Simulation summary

Within PET-OMat-S (machine-learned potential), PtPd₃ [R3̄m] is found to have a lowest optical phonon frequency at Γ (imaginary shown as negative) of 54.19 cm-1. Within HSE, BaBi2Al2O7 [R32] (-1.5% biaxial strain in the (0001) plane) is found to have a mean atomic volume of 17 Å³/atom. NaMg2InSeS3 [Cm] was studied in r2SCAN+D3(BJ) (remark: doubtful: it includes the strain energy of another functional's geometry), where its NaMg₂InSe₄–NaMg₂InS₄ mixing energy (I4̄2m endmembers as reference) equals 1.813 meV per atom. Within r²SCAN, YTi₃ [Cmcm] (at the lattice parameters of ScTi₃) is found to have a DOS near EF (about ±0.2 eV) of 0.862 states/eV per atom. Within r²SCAN, tetragonal strontium tungstate (-0.8% uniaxial strain parallel to [110]) is found to have a lowest optical phonon frequency at Γ (imaginary shown as negative) of 73.95 cm-1, a mean clamped-ion dielectric constant of 3.350 and a direction-averaged n(0) of 1.830. In the lab, unstrained SrWO4 (I41/a) shows a refractive index of 1.8719 (at 589 nm, along c). Within r2SCAN+SOC, Si₄C₃Ge [Pmm2] ((001) in-plane biaxial strain of -1%) (remark: doubtful) is found to have a strain energy of 2.485 meV per atom. V₃Al [Cmmm] was studied in SevenNet-l3i5 (machine-learned potential), where its enthalpy of formation equals -0.1 eV/atom. Cs₂PuBr₃Cl₃ [P1] was studied in HSE (remark: doubtful: it includes the strain energy of another functional's geometry), where its Cs₂PuCl₆–Cs₂PuBr₆ mixing energy (P3̄m1 endmembers as reference) equals 2.444 meV per atom. Within GGA-PBEsol, AgLaTe2 [R-3m] is found to have a mean atomic volume of 30 Å³/atom. Within LDA, ordered Hf₀.₅Ti₀.₅Ru [Fm3̄m] (remark: doubtful) is found to have a ⟨vF⟩ of 4.459 10⁵ m/s. Within GGA-PBEsol, AgCuSb [F-43m] (-4.5% biaxial strain in the (001) plane) (remark: doubtful) is found to have a strain energy of 22.74 meV per atom. B₄N₂PAs [P3m1] (at p = 6 GPa) was studied in LDA, where its DOS near EF (about ±0.2 eV) equals 0.065 states/eV per atom. elpasolite CLYC was studied in r²SCAN, where its mean atomic volume equals 29 Å³/atom. Experiment gives it a volume of 28.82 Å³/atom (diffraction). Within GGA-PBEsol, ordered Ba₀.₅Sr₀.₅PdAs [P3̄m1] is found to have a mean atomic volume of 24 Å³/atom. manganese gallium selenide [I4̄] ((001) in-plane biaxial strain of -2.4%) was studied in v2-sregTM, where its net magnetization equals 0.7 Bohr magnetons per atom. Within GGA-PBEsol, SrCa₂Si [P4/mmm] is found to have a lowest optical phonon frequency at Γ (imaginary shown as negative) of 59.39 cm-1. GeTiO4 [Cc] was studied in evGW0@PBEsol (remark: doubtful: the step to a band edge, which was taken from another method's bands, may not hold here), where its calculated minimum direct band gap equals 7.218 eV. chalcopyrite CuGaTe2 [I-42d] (+3% uniaxial strain along [110], other dimensions held) was studied in GGA-PBEsol, where its lowest optical phonon frequency at Γ (imaginary shown as negative) equals 57.82 cm-1. Lu₄Ir₂AgAuC₂ [I4/mmm] (shear strain of +3.38% between the [100] and [001] directions) was studied in r²SCAN (remark: without LO-TO splitting), where its highest Γ-point phonon frequency equals 996 cm-1. Cd₃Zn₄O₇ [R3m] was studied in GGA-PBEsol, where its lowest optical phonon frequency at Γ (imaginary shown as negative) equals 21.53 cm-1. Co₃NiSi₂ [P4̄m2] was studied in PET-OMat-S (machine-learned potential), where its maximum zone-centre phonon frequency ω_max of the modelled cell equals 412.3 cm-1. Within LDA, 2H-tungsten diselenide (shear strain of +4.5% between the [11̄00] and [112̄0] directions) is found to have a strain energy of 10.46 meV per atom and a shear stress τ of 3.781 GPa. Within r²SCAN, LiBaScSb₂ [I4̄m2] is found to have a harmonic mean of the directional hole effective masses of 0.454 m_e. ordered ZrTa₀.₅Nb₂.₅O₆ [P1] was studied in HSE, where its calculated E_gap equals 1.9 eV.